When Au2SiSe3 (Cmc21) is calculated with revPBE0, the calculated band gap is 2.9 eV.
We ran GAM on BiYLa3Sb3 (Amm2) and found that its density of states within about 0.2 eV of the Fermi level is 0.165 states/eV per atom.
We ran HSE on Cu3Sr2O5 (Cmmm) ((010) biaxial strain, ε = +2%) and found that its density of states within about 0.2 eV of the Fermi level is 0.256 states/eV per atom, its energy relative to the unstrained cell is 4.502 meV/atom and its mean in-plane stress, positive in tension is 2.787 GPa.
When TeS (P1) is calculated with GGA-PBEsol, the volume is 26 Å³/atom.
We ran LAK on RuCr3Ta2 (R-3m) and found that its density of states within about 0.2 eV of the Fermi level is 1.252 states/eV per atom.
When AgTa2O6 (P-1) is calculated with GGA-PBEsol, the formation energy is -2.2 eV/atom.
When GaAu6Ag2Sb (C2) is calculated with GGA-PBEsol, the calculated band gap is 0.0 eV.
When GaNiHf (P-62m) ((0001) biaxial strain, ε = -1.5%) is calculated with rev-vdW-DF2, the calculated band gap is 0.0 eV.
When NiPt4Ag5 (Pmmm) is calculated with DFT-LDA, the lowest optical phonon at the zone centre (negative if imaginary) is 18.13 cm⁻¹.
When Si2CGe (Pmc2_1) ((100) biaxial strain, ε = -1%) is calculated with r²SCAN, the volume is 15 Å³/atom.
When BiGa3N4 (Pmm2) is calculated with B3LYP (remark: doubtful), the calculated band gap is 0.5 eV.
Experiment gives ZnS (P63mc) a volume of 19.81 Å³/atom (diffraction). We ran MS2 on 9R-ZnS (R3m) and found that its volume is 20 Å³/atom.
We ran r²SCAN on PdCs2TeO6 (P-3m1) and found that its electron effective mass is 4.33 m_e.
We ran HSE on AuMgSb (F-43m) ((001) biaxial strain, ε = -2%) and found that its calculated band gap is 0.0 eV.
When zinc tin antimonide (I-42d) (+3% axial strain along [100] at fixed cross-section) is calculated with vdW-DF-C09, the energy relative to the unstrained cell is 6.180 meV/atom and the uniaxial stress, positive in tension is 1.767 GPa.
When unstrained TiO2 (Pbca) is measured, the volume is 10.72 Å³/atom (diffraction). We ran GFN1-xTB (tight binding) on brookite (titanium dioxide) ((001) biaxial strain, ε = +1.5%) and found that its volume is 10 Å³/atom.